Ag₂ZnBr₄ (I4̄); r²SCAN; cell volume per atom 29.5 Å^3/atom
K2ZrO3 (Cmcm); r²SCAN; cell volume per atom 17.9 Å^3/atom [measured: K2ZrO3 (Pnma): volume = 18.20 Å³/atom (diffraction)]
Ba5W2O11 (C2/m); r²SCAN+rVV10; cell volume per atom 16.0 Å^3/atom
CeRh₃B₂ (P6/mmm); r²SCAN; cell volume per atom 13.3 Å^3/atom [measured: volume = 13.46 Å³/atom (diffraction)]
ScWB₄ (Immm); r²SCAN; cell volume per atom 9.1 Å^3/atom
Li₂RuGe (F4̄3m); r²SCAN; cell volume per atom 12.8 Å^3/atom
Sr₃Rh₈B₆ (Fmmm); r²SCAN; cell volume per atom 14.0 Å^3/atom [measured: volume = 13.92 Å³/atom (diffraction)]
Zn₂TeSe (P4̄m2); vdW-DF-cx; cell volume per atom 25.4 Å^3/atom
ZrGa2 (P4/mmm); r²SCAN; cell volume per atom 19.2 Å^3/atom [measured: ZrGa2 (Cmmm): volume = 17.69 Å³/atom (diffraction)]
BaAuBi (P6̄m2); r²SCAN+rVV10; cell volume per atom 32.6 Å^3/atom [measured: BaAuBi (P63/mmc): volume = 31.84 Å³/atom (diffraction)]
NiRhBi₆ (C2/m); r²SCAN; cell volume per atom 28.1 Å^3/atom
Y5Th3Rh8 (Pm-3m); r²SCAN+rVV10; cell volume per atom 20.8 Å^3/atom
CaMgSiS₄ (Pnma); r²SCAN; cell volume per atom 22.6 Å^3/atom
LaPrAl₄ (F4̄3m); r²SCAN; cell volume per atom 22.1 Å^3/atom
tetragonal scheelite BiVO₄; r²SCAN+rVV10; cell volume per atom 12.6 Å^3/atom [measured: BiVO4 (Pbcn): volume = 13.46 Å³/atom (diffraction)]
NiIn2 (Cmcm); r²SCAN; cell volume per atom 19.3 Å^3/atom